Simulation summary

In5ScN6 [P31m] by PBEsol → calculated bandgap 0.7 eV
CdI2-type HfS₂ by GW (G₀W₀@PBE) → calculated bandgap 1.8 eV; vs lab value: band gap = 1.96 eV
PdNiGeSi [Pmn2₁, orthorhombic], biaxially strained by -0.5% in the (100) plane by r2SCAN → calculated bandgap 0.0 eV
2H-ZnSe by PBEsol → calculated bandgap 1.3 eV; vs lab value: band gap = 2.83 eV (wurtzite, 300 K, direct)
AgScF₄ [P4/mmm, tetragonal], pressure: 8 GPa by PBE → calculated bandgap 2.2 eV
SiO₂ [I4₁/amd, tetragonal], pressure: 1.5 GPa by GW (G₀W₀@PBE) → calculated bandgap 8.7 eV; vs lab value: SiO2 (phase not stated) at ambient pressure: band gap = 9.0 eV (300 K)
Se₅S [P1, triclinic] by HSE06@PBE → calculated bandgap 1.7 eV
ordered Hf₀.₅Zr₀.₅SiO₄ [I4̄m2, tetragonal], pressure: 6 GPa by r2SCAN → calculated bandgap 5.5 eV
ZrSnSe₄ [I4̄, tetragonal], constrained to the ZrSnS₄ lattice by PBEsol → calculated bandgap 0.7 eV
C54 TiSi₂ by rSCAN → calculated bandgap 0.0 eV; vs lab value: band gap = 0 eV (face-centred orthorhombic, a metal, no gap)
rutile TiO₂ by HSE06 → calculated bandgap 3.1 eV; vs lab value: band gap = 3.0 eV (rutile, direct)
Co2PCl [R3m] by LDA (remark: doubtful: it relaxed to a cell whose proportions differ from the given one's by over 8%) → calculated bandgap 0.0 eV
vacancy-ordered double perovskite Rb₂TeCl₆, biaxially strained by -2.4% in the (001) plane by AM05 → calculated bandgap 2.4 eV; vs lab value: unstrained Rb2TeCl6 (Fm-3m): optical gap = 2.38 eV (300 K, diffuse reflectance)
Zr₂NbN₃ [P3̄m1, trigonal], biaxially strained by +1% in the (0001) plane by LDA → calculated bandgap 0.0 eV
Ti₂RhAl [P4/mmm, tetragonal] by PW91 → calculated bandgap 0.0 eV
Hf2SiN4 [Imma] by PBE0@PBE → calculated bandgap 2.9 eV